DFT results

Within DFT-r2SCAN, MnP-type FeAs (Pnma) is found to have a log moment slope with log volume of 2.16 and a hydrostatic bulk modulus of 92.8 GPa. In the lab, it shows a bulk modulus of 113.5 GPa (orthorhombic MnP-type, powder, 300 K, x-ray diffraction in diamond anvil cell).
Within DFT-r2SCAN, ZrFeAs2 (P4/nmm) is found to have a log moment slope with log volume of 0.59 and a hydrostatic bulk modulus of 124 GPa.